Calculated properties

| Formula | Symmetry | Case | Theory | Volume [Å³/atom] | experiment |
|---|---|---|---|---|---|
| bismuth manganese fluoride (BiMnF6) | #148 | - | r²SCAN | 15.2 | - |
| hafnium cobalt sulfide (Hf6CoS2) | #189 | - | LDA | 16.6 | - |
| VSTe | #10 | - | rVV10 | 21.9 | - |
| HfZrTi2S4Se4 | C2/m | - | SCAN+rVV10 | 22.3 | - |
| fcc cobalt | - | parallel spin configuration | TM | 10.6 | Co (Fm-3m): volume = 11.17 Å³/atom (diffraction) |
| barium hafnium oxide (Ba2HfO4) | #139 | under biaxial strain of -1% in the (110) plane | MACE-MPA-0 (machine-learned potential) | 16.9 | - |
| GaAlNSb | P3m1 | - | r²SCAN | 18.9 | - |
| Mo3Rh2Cu3 intermetallic | #155 | - | r²SCAN | 13.9 | - |
| BiNbO4 (bismuth niobate) | #36 | under biaxial strain of -0.75% in the (001) plane | MACE-MPA-0 (machine-learned potential) | 14.4 | unstrained BiNbO4 (P-1): volume = 13.55 Å³/atom (diffraction) |
| AlInS2 | R3m | - | HSE | 20.1 | - |
| MgCdTe2 | Amm2 | +3% uniaxial strain along [010] | HSE | 35.7 | - |
| VReSe3Te | #6 | under biaxial strain of -3% in the (001) plane | r2SCAN+D3(BJ) | 20.8 | - |